Computed values

According to hybrid DFT (HSE06), CaTlInBrCl3 (Cm) has a computed energy gap of 4.06 eV.
According to HISS, rutile tungsten(IV) oxide has a mean atomic volume of 10.8 Å³/atom. Experimentally, WO2 (P21/c) has a volume of 11.09 Å³/atom (diffraction).
At the DFT (r2SCAN) level, Ti2ZrS3Se3 (P3m1, #156) shows a mean density of states in a window of roughly ±0.2 eV centred on EF of 0.134 states/eV per atom.
At the DFT (LDA) level, berndtite (stannic sulfide) (P-3m1, #164) shows a mean atomic volume of 21.7 Å³/atom.
According to DFT (LDA), AlMo (P6_3/mmc, #194) (cell parameters taken from TaAl) has a computed energy gap of 0.00 eV.
According to HSEsol, ordered Hg0.5Zn0.5SnBi2 (I-4, #82) has a mean density of states in a window of roughly ±0.2 eV centred on EF of 0.050 states/eV per atom.
According to HSE12s, AuAl (P-6m2) (remark: without LO-TO splitting) has a top zone-centre optical mode of 229 cm-1.
At the HSE03+SOC level, zirconium monoarsenide (ZrAs) (R3m, #160) (remark: doubtful: it includes the strain energy of another functional's geometry) shows a ΔE relative to P63/mmc of 39.25 meV atom⁻¹.